Computed values

Measurements on CdTe (F-43m) find a volume of 34.01 Å³/atom (diffraction). With PET-OMat-S+D3(BJ) (machine-learned potential), we obtain for zincblende CdTe [F-43m] an atomic volume of 34.7 Å³/atom. Calculations on Ge2BiSb3Te8 [Pm] with rev-vdW-DF2 yield an atomic volume of 31.6 Å³/atom. With GGA-PBEsol, we obtain for monoclinic Cd2Ga3InS8 [C2] an atomic volume of 23.2 Å³/atom. Calculations on orthorhombic AgAuF10Li4 [Amm2] with PBE+D3(BJ) (remark: doubtful: it relaxed to a cell whose proportions differ from the given one's by over 8%) yield an atomic volume of 13.4 Å³/atom. Calculations on orthorhombic C3HfTa2 [Cmcm] with PET-OMat-S (machine-learned potential) yield an atomic volume of 11.6 Å³/atom. Calculations on triclinic Ga2InO6Sc [P1] with r²SCAN yield an atomic volume of 12.0 Å³/atom. Calculations on orthorhombic GeSiTi [Fdd2] with LDA yield an atomic volume of 14.3 Å³/atom. Calculations on TaAl [P-6m2] with PET-OMat-S (machine-learned potential) yield an atomic volume of 17.2 Å³/atom.